Within rigid-ion Morse (force field), Li<sub>4</sub>GeO<sub>4</sub> (space group P-1, no. 2) ((001)-plane biaxial strain: -1%) is found to have a volume of 10.1 Å3/atom. In experiments on unstrained Li4GeO4 (Cmcm), the volume is 9.60 Å³/atom (diffraction). SnGeSiS<sub>6</sub> (space group Cc, no. 9) was studied in PET-OMat-S (machine-learned potential), where its volume equals 25.8 Å3/atom.